{"compound": "fluorite-type LaH2", "space_group": "Fm-3m", "method": "r2SCAN", "resistivity at 300 K [μΩ cm]": 21.1, "observed": "resistivity 30 μΩ cm (295 K)"}
{"compound": "Ba3Ga2Ge4", "space_group": "P-62m", "method": "r2SCAN with the coupling to phonons", "Sommerfeld coefficient γ in r2SCAN [mJ/(mol K²)]": 9.70}
{"compound": "Rh5Si3 (rhodium silicide)", "space_group": "#55", "method": "r2SCAN", "volume [Å³/atom]": 13.2}
{"compound": "AgBe2AlTe4 (silver beryllium aluminum telluride)", "space_group": "#82", "system": "bands: r2scan, direction: fastest, kelvin: 300, field: 100, length: 50", "method": "Monte Carlo on r2SCAN's valleys", "electron mobility along the field by Monte Carlo [cm²/(V s)]": 420}
{"compound": "ordered Mg0.625Zn0.375Se2", "space_group": "#148", "method": "r2SCAN+rVV10", "density [g/cm³]": 5.06, "energy above competing phases [meV/atom]": 43, "cohesive energy [eV/atom]": 3.18}
{"compound": "ThBiSb (thorium bismuth antimonide)", "space_group": "#62", "method": "r2SCAN+rVV10", "volume [Å³/atom]": 30.8}
{"compound": "Cr3Ni2RbCsO12", "space_group": "#198", "system": "temperature: 300", "method": "Boltzmann equation in PET-OMat, on a structure that the potential relaxed and DFT didn't", "mean lattice thermal conductivity at 300 K by the Boltzmann equation in a learned potential [W/(m K)]": 0.76, "lattice thermal conductivity in its best direction at 300 K by the Boltzmann equation in a learned potential [W/(m K)]": 0.76, "lattice thermal conductivity in its worst direction at 300 K by the Boltzmann equation in a learned potential [W/(m K)]": 0.76, "ratio of the best direction's lattice thermal conductivity to the worst's at 300 K by the Boltzmann equation in a learned potential": 1.00, "mean lattice thermal conductivity with one isotope of each element at 300 K by the Boltzmann equation in a learned potential [W/(m K)]": 0.76, "mean width of the phonons, as a share of their frequency, at 300 K by the Boltzmann equation in a learned potential [%]": 7.03}
{"compound": "Al4SiTe4", "space_group": "#82", "method": "HSEsol", "remark": "without LO-TO splitting", "highest zone-center phonon [cm-1]": 440}
{"compound": "Sn2Rh3TiZr2Li3Ge", "space_group": "#44", "method": "r2SCAN", "electronic permittivity by r2SCAN": 17.65}
{"compound": "gamma′-gallium selenide", "method": "HSE06+D3", "magnetic moment [μB/atom]": 0.00}
{"compound": "WBaSiN4", "space_group": "#173", "method": "r2SCAN", "magnetic moment [μB/atom]": 0.00}
{"compound": "Sc4Ru2ZnAl", "space_group": "P4/mmm", "system": "(113) surface", "method": "r2SCAN", "surface energy [J/m2]": 1.69}
{"compound": "Er-Hg-Tl compound ErHgTl", "space_group": "#186", "method": "r2SCAN", "formation energy [eV/atom]": -0.40}
{"compound": "L12 Ga3Sc", "method": "r2SCAN", "phonon-limited resistivity at 300 K along the best direction in r2SCAN [μΩ cm]": 12.63, "ratio of the highest to the lowest resistivity by direction in r2SCAN": 1.00, "phonon-limited resistivity at 77 K by Ziman's formula in r2SCAN [μΩ cm]": 1.93, "rise of the phonon-limited resistivity with temperature at 300 K in r2SCAN [% per K]": 0.364, "Drude lifetime of the electrons at 300 K in r2SCAN [fs]": 7.6, "plasma energy in r2SCAN [eV]": 7.13}
{"compound": "Co4Ge3Sb6Te3", "space_group": "R-3", "method": "r2SCAN", "bulk modulus [GPa]": 90}
{"compound": "Cs-Pd compound Cs4Pd", "space_group": "#124", "method": "r2SCAN+rVV10", "largest atomic moment [μB]": 0.02, "magnetisation [T]": 0.02, "size of the spin polarisation at Fermi level [%]": 21}
{"compound": "Cu-Ga compound Cu3Ga", "space_group": "#194", "system": "(10-10)-oriented surface", "method": "r2SCAN", "work function [eV]": 4.60}
{"compound": "La-Ag compound La3Ag", "space_group": "#221", "system": "(110)-oriented surface", "method": "r2SCAN+rVV10", "surface energy [J/m2]": 0.74}
{"compound": "AuCuSiTe3", "space_group": "#9", "system": "temperature: 300", "method": "Boltzmann equation in PET-MAD, on a structure that the potential relaxed and DFT didn't", "share of the lattice thermal conductivity that is tunnelling between modes at 300 K by the Boltzmann equation in a learned potential [%]": 25.26, "share of the heat-carrying phonons' scattering that is by four-phonon collisions at 300 K by the Boltzmann equation in a learned potential [%]": 21.6, "free path beyond which half of the heat is carried at 300 K by the Boltzmann equation in a learned potential [nm]": 18.6, "lattice thermal conductivity along a at 300 K by the Boltzmann equation in a learned potential [W/(m K)]": 0.32, "lattice thermal conductivity along b at 300 K by the Boltzmann equation in a learned potential [W/(m K)]": 0.42, "lattice thermal conductivity along c at 300 K by the Boltzmann equation in a learned potential [W/(m K)]": 0.40}
{"compound": "LaSbSe", "space_group": "#129", "method": "r2SCAN+rVV10", "calculated band gap [eV]": 0.00}
{"compound": "CaSnTe2 (calcium tin telluride)", "space_group": "#15", "method": "HSE06, on the structure from r2SCAN+rVV10", "electronic permittivity in HSE06": 12.51}
{"compound": "Li-Cu-Zn compound Li2Cu5Zn5", "space_group": "#25", "method": "r2SCAN", "magnetic moment [μB/atom]": 0.00}
{"compound": "Li2Ca3Sc4O8 (lithium calcium scandium oxide)", "space_group": "#164", "method": "r2SCAN", "density [g/cm³]": 3.80, "energy above competing phases [meV/atom]": 129, "cohesive energy [eV/atom]": 5.76, "states at Fermi level [per eV per atom]": 0.21}
{"compound": "CaNiCo2O6", "space_group": "Cmcm", "method": "HSE06", "lattice thermal conductivity in its best direction at 300 K by the Boltzmann equation in HSE06 [W/(m K)]": 57.55}
{"compound": "Ni5O6", "space_group": "C2/m", "method": "r2SCAN+U", "shear modulus [GPa]": 86, "Young's modulus [GPa]": 220}
{"compound": "SnGe2N2", "space_group": "#36", "method": "r2SCAN", "density [g/cm³]": 5.42, "energy above competing phases [meV/atom]": 109, "cohesive energy [eV/atom]": 4.12}
{"compound": "vanadium monoxide", "space_group": "#59", "method": "r2SCAN+U", "density [g/cm³]": 5.55, "observed": "VO (Fm-3m): density 5.6 g/cm³"}
{"compound": "Y4N3", "space_group": "I-43m", "method": "PBEsol", "magnetic moment [μB/atom]": 0.00}
{"compound": "Na4CdP2", "space_group": "I212121", "method": "G₀W₀@r2SCAN (with r2SCAN's spin-orbit coupling added)", "calculated least direct gap by G0W0 with spin-orbit coupling [eV]": 1.37, "calculated excess of the least direct gap over the band gap by G0W0 with spin-orbit coupling [eV]": 0.00}
{"compound": "PtCuGe2O7", "space_group": "#65", "method": "r2SCAN+U", "largest atomic moment [μB]": 0.60, "magnetisation [T]": 0.00, "lead of parallel spins over the best other order [meV per magnetic atom]": -77}
{"compound": "ordered Hf0.5Zr0.5N", "space_group": "#166", "method": "r2SCAN, with independent particles", "film's extinction coefficient k at 193 nm": 1.38, "film's refractive index n at 193 nm": 2.51}
{"compound": "PbYMn2Te8", "space_group": "Pmma", "method": "r2SCAN+rVV10", "largest atomic moment [μB]": 4.20, "magnetisation [T]": 0.00, "size of the spin polarisation at Fermi level [%]": 0.00, "lead of parallel spins over the best other order [meV per magnetic atom]": -366}